DFT results

formula, symmetry, system, functional, remark, result, measured
Ba3PdSn3, P-1, -, DFT-r2SCAN, doubtful: this method may have relaxed the cell to another structure than the given one, "near-Fermi-level density of states (DOS, window half-width ≈ 0.4 eV) 0.366 states/eV per atom", -
hexagonal TiFeP, P6̄2m, "Se_P (next to 3 Fe and 6 Ti), site fraction 1/9", DFT (LDA), doubtful: it includes the strain energy of another functional's geometry, substitutional energy 1.39 eV, -
monoclinic Ga₃Al₂N₂As₃, Cm, "neutral Va_Ga (site 3 of 3), 40-atom host supercell", DFT-r2SCAN, doubtful: the result may have an error that comes from the set-up or the analysis, mean outward relaxation of the nearest neighbours around the defect 0.420 Å, -
hexagonal KMnCO₃F, P6̄c2, "neutral Va_O, relative to the pure elements, supercell of 42 atoms", r2SCAN+rVV10, not the ground state, E_f 4.56 eV, -
Y2Pt6P, R-3m, -, DFT-PBEsol, -, C33 286.6 GPa; C44 57.07 GPa; Poisson's ratio (Hill) 0.339; polycrystalline longitudinal sound velocity 4.405 km/s; shear sound speed (polycrystalline) 2.175 km/s; Debye temperature from elastic constants 282.4 K, -
rhombohedral Pt₃Te₈, R3̄, "(0001) face, t_film = 7.2 Å", HISS, -, calculated bandgap 0.00 eV, -
rhombohedral Rb₂CdSnCl₆, R3̄, "(101̄0) face, t_film = 6.6 Å", DFT (LDA), -, calculated bandgap 2.45 eV, -
B19 MoRh, -, "(1 0 0) face, t_film = 13.1 Å", DFT-r2SCAN, -, E_surf 2.43 J m⁻², -
tetragonal CsKPdH₂, I4mm, -, DFT-PBEsol, -, volume 23.3 Å³/atom, -
tetragonal YbBi₂O₄I, P4/mmm, -, DFT-HSE06, -, "near-Fermi-level density of states (DOS, window half-width ≈ 0.4 eV) 0.424 states/eV per atom", -
LaGa3Al4O12, Cm, -, DFT-PBEsol, -, conduction-band effective mass 0.37 mₑ, -
monoclinic Ti₃SnC, C2/m, -, DFT-HSE06, -, "near-Fermi-level density of states (DOS, window half-width ≈ 0.4 eV) 0.559 states/eV per atom", -
orthorhombic CuC₂N₃, Cmcm, "Sn_Cu, site fraction 1/6", mBEEF, "doubtful: the moment doesn't fit the electron count, so bands are partly filled on this k-mesh", cell spin magnetic moment 0.625 Bohr magnetons; largest local magnetic moment (spin contribution) 0.215 Bohr magnetons, -
Mg2LaPd, Cmcm, "Cd substituting for Mg, 1 in 12", DFT-HSE06, -, "near-Fermi-level density of states (DOS, window half-width ≈ 0.4 eV) 0.460 states/eV per atom", -
monoclinic TiGeN₂O, Cc, "Ga_Ge, site fraction 1/6", DFT-PBEsol, -, substitutional energy 1.34 eV, -
monoclinic Ir₃PtNi₄Si₈, Pm, -, HSE12, -, "near-Fermi-level density of states (DOS, window half-width ≈ 0.4 eV) 0.158 states/eV per atom", -
orthorhombic SrNi₂Ga₂, Cmme, "Pd_Ni (5-fold site), site fraction 1/12", DFT-PBEsol, -, "near-Fermi-level density of states (DOS, window half-width ≈ 0.4 eV) 0.596 states/eV per atom", -
trigonal IrGe₄, P3₁21, "Ca_Ir, site fraction 1/6", DFT-PBEsol, -, "near-Fermi-level density of states (DOS, window half-width ≈ 0.4 eV) 0.322 states/eV per atom", -
tetragonal BaMnPF, P4/nmm, "(1 0 0) face, t_film = 3.9 Å", PET-OMat-S (machine-learned potential), -, E_surf 0.60 J m⁻², -
cubic Sr₂ZrAlO₆, Fm3̄m, -, HSE12s, -, "near-Fermi-level density of states (DOS, window half-width ≈ 0.4 eV) 0.376 states/eV per atom", -
tetragonal VCr₃, P4/mmm, "Mn_V, site fraction 1/8", DFT-PBEsol, -, substitutional energy 0.17 eV, -
rhombohedral ZnSnO₃, R32, "neutral Cuᵢ, 40-atom host supercell", r2SCAN+D3(BJ)-ATM, -, calculated maximum gap around the Fermi energy 0.755 eV; calculated HOMO-LUMO gap 0.000 eV, "undoped ZnSnO3 (R-3): optical gap 3.7 eV (at an unstated temperature, by optical absorption)"
K2PtTeSe, C2/m, -, MS-PBEl, -, heat of formation -0.86 eV per atom, -
triclinic Ti₆Cr₂C₃N₅, P1, -, DFT-r2SCAN, -, unit-cell parameter a 3.004 Å; unit-cell edge length b 6.699 Å; lattice parameter c 7.921 Å, -
tetragonal La₂AuCu₂, P4/mbm, "Cd_Cu, site fraction 1/12", DFT-PBEsol, -, "near-Fermi-level density of states (DOS, window half-width ≈ 0.4 eV) 0.827 states/eV per atom", -
orthorhombic WSSe, Pnma, "2D sheet, 1-layer", r2SCAN+D3(BJ), -, hole effective mass m_h* harmonically averaged over directions 0.410 mₑ, -
tetragonal RbSrSb, P4/nmm, "(1 0 0) face, t_film = 14.0 Å", DFT-r2SCAN, -, calculated bandgap 1.14 eV, -
orthorhombic TiV₃, Cmcm, "(0 0 1) face, t_film = 4.2 Å", r2SCAN+rVV10, -, work function 3.83 eV, -
monoclinic La₃Co₂Ni₄, C2/m, -, DFT-PBEsol, -, softest optical mode frequency at q = 0 (negative if unstable) 72.31 cm⁻¹, -
Sc2MnNiO6, P21/c, "(010) surface, 10.7 Å film", r2SCAN+rVV10, not the ground state, conduction band minimum below the vacuum level 4.46 eV, -
hexagonal Sr₂Hg₃Al, P6̄m2, -, DFT-HSE06, -, calculated bandgap 0.00 eV, -
monoclinic La₂SiGe, P2₁/m, -, DFT (LDA), -, "near-Fermi-level density of states (DOS, window half-width ≈ 0.4 eV) 0.832 states/eV per atom", -